Calculated properties

Ga₄PN₂Sb in R3m, rhombohedral by r2SCAN-L (remark: doubtful: the cells may differ in a second way, such as a distortion that only some of them made, so their differences needn't come from the stated change) -> density of states within about 0.2 eV of the Fermi level 0.199 states/eV per atom
TiRuCN in P-3m1 by PET-MAD-S 1.6 (machine-learned potential) (remark: without LO-TO splitting) -> top optical phonon 695 cm-1
Al₃P₂As in Cm, monoclinic by optPBE-vdW -> hole mass (harmonic mean over directions) 0.352 m_e
InSbO₄ in C2/m, monoclinic by GGA-PBEsol -> energy of formation -1.43 eV/atom
Cd₅S₄Te in I4̄, tetragonal by GGA-PBEsol (remark: without LO-TO splitting) -> top optical phonon 286 cm-1
Ba3HfZrTiO9 in P3m1, -1% biaxial strain in the (0001) plane by r²SCAN -> theoretical smallest direct gap 3.212 eV
Ti₂Ge₅C₇ in R3m, rhombohedral, (0001) in-plane biaxial strain of +1.2% by r²SCAN -> lowest optical phonon at the zone centre (negative if imaginary) 59.37 cm⁻¹, mean electronic relative permittivity 10.06, long-wavelength refractive index (mean over directions) 3.172
Na2AuAs in Cmcm by WC (remark: doubtful: it includes the strain energy of another functional's geometry) -> energy of formation -0.45 eV/atom
InGa₃As₄ in Pmm2, orthorhombic, (010) in-plane biaxial strain of +0.5% by r²SCAN -> theoretical band gap 0.54 eV; vs observed: In0.25Ga0.75As (alloy, F-43m): band gap 1.18 eV (film, strained on GaAs, optical measurement)
AgRhS₂ in R3̄m, rhombohedral by HSE -> energy of formation -0.56 eV/atom
Cu₂SiS₂Te in Imm2, orthorhombic by r²SCAN -> longest distance from S to its first shell of neighbours 2.308 Å
CoNi₂Ga₃ in P4/mmm, tetragonal, under 8 GPa by r²SCAN -> lattice constant a 2.780 Å, lattice constant c 8.799 Å, density 9.417 g/cm³, mean distance to the nearest neighbour 2.448 Å, shortest distance from Co to its first shell of neighbours 2.442 Å, longest distance from Co to its first shell of neighbours 2.442 Å
La₂SeS₃ in Imm2, orthorhombic by GGA-PBEsol -> static permittivity 15.0
Mg₃S₂Se in Immm, orthorhombic by G0W0+BSE -> refractive index at 589 nm with excitons 2.439
YSc₂In₃Te₆ in C2/m, monoclinic by B1WC (remark: doubtful) -> theoretical band gap 0.29 eV
CdZn₄S₄Se in Imm2, orthorhombic by r²SCAN (remark: without LO-TO splitting) -> top optical phonon 325 cm-1
In₅P₃AsSb in Cm, monoclinic, (001) in-plane biaxial strain of +2.25% by DFT-LDA -> volume 27.7 Å³/atom
TlAlNP in Pmc21 by r²SCAN -> energy of formation -0.29 eV/atom
GaAlNSb in R3m, rhombohedral by r2SCAN+SOC -> theoretical band gap 0.00 eV
TaAgAl in Imma, orthorhombic by r²SCAN -> density 10.75 g/cm³, mean distance to the nearest neighbour 2.700 Å, lattice constant a 5.193 Å, lattice constant b 5.227 Å, lattice constant c 7.187 Å, mean distance from the Ag site to its 6 nearest neighbours 2.581 Å
cubic BP, (110) in-plane biaxial strain of -2% by PET-OMat-S (machine-learned potential) -> volume 11.3 Å³/atom; vs observed: unstrained BP (F-43m): volume 11.68 Å³/atom (diffraction)
Fe2BiSbO8 in Immm, +1.6% uniaxial strain along [100] by GGA-PBEsol -> lowest optical phonon at the zone centre (negative if imaginary) 26.33 cm⁻¹
Ti₃Co₂Ir₃ in P6̄2m, hexagonal by GGA-PBEsol -> elastic constant C44 71.73 GPa, Poisson's ratio (Hill average) 0.344, longitudinal speed of sound in a polycrystal 5.303 km/s, transverse speed of sound in a polycrystal 2.587 km/s, elastic Debye temperature 363.9 K
rock-salt CaTe in Fm3̄m, cubic, (001) in-plane biaxial strain of -3.6% by GLLB-SC -> theoretical band gap 2.59 eV; vs observed: unstrained CaTe (Fm-3m): optical gap 4.1 eV